Calculated properties

InS (Fm-3m) by LDA → density of electronic states g(E) within roughly 0.2 eV on either side of the Fermi level 0.470 states/eV per atom, mean Fermi speed 8.227 10⁵ m/s, Hill-averaged shear modulus GH 17.30 GPa, polycrystalline Young's modulus (Hill) 48.11 GPa, elastic stiffness coefficient c11 96.50 GPa, elastic stiffness coefficient c12 61.77 GPa
Al1 Ga3 Sb4 (P3m1) by PBE → volume 30.1 Å³/atom
boron phosphide (BP) (P6₃/mmc) by optB88-vdW (remark: without LO-TO splitting) → top zone-centre optical mode 965 1/cm [experimental value: BP (zinc blende, F-43m): highest zone-centre phonon = 794 cm⁻¹ (300 K, Raman scattering)]
wurtzite SiGe, -3% strain applied along the [11-20] axis by Tersoff (force field) → energy difference ΔE with respect to the unstrained lattice 8.668 meV atom⁻¹, applied uniaxial stress (σ > 0 for tension) -4.256 GPa